formula  space group  system  lab value  method  remark  calculated VBM–CBM gap [eV]
GaAl$_3$P$_2$Sb$_2$  Cm  biaxially strained by +3% in the (001) plane, cell otherwise fixed  -  HSE  -  0.75
K$_2$HfPoO$_6$  Fm$\bar{3}$m  -  -  r²SCAN  -  1.04
Na$_2$OsCl$_6$  R$\bar{3}$  biaxially strained by -1.5% in the (0001) plane, cell otherwise fixed  -  HSE  doubtful  1.47
Ba2Sr2SnS5  P1  P1 order with 56% unlike pairs  -  HSE  -  2.36
In7AlSb8  Pmm2  -1.5% uniaxial strain along [001]  -  GGA-PBEsol  -  0.00
Ruddlesden-Popper Sr$_2$SnO$_4$  I4/mmm  -2% [110] uniaxial strain  unstrained Sr2SnO4 (Cmce): optical gap 4.6 eV (roughly, at an unstated temperature, by optical absorption)  DFT-LDA  -  2.72
NbMoSi$_3$C$_5$  R3m  -  -  GGA-PBEsol  -  0.00
Li$_3$N  Pm$\bar{3}$m  -  Li3N (P6/mmm): band gap 2.2 eV (300 K)  r²SCAN  -  1.15
Cs4Pb4I3Cl9  Pm  +3% biaxial strain in the (100) plane  -  HSE  -  3.40
Al$_5$GaP$_5$As  Pmm2  -  -  HSE  -  2.12
sigma-Ta2Al  P42/mnm  +3.6% biaxial strain in the (110) plane  unstrained Ta2Al (P42/mnm): band gap 0 eV (metallic, no gap)  GGA-PBEsol  -  0.00
weberite-type La$_3$NbO$_7$  Pnma  -  La3NbO7 (phase not stated): band gap 3.9 eV (powder)  HSE12  -  4.94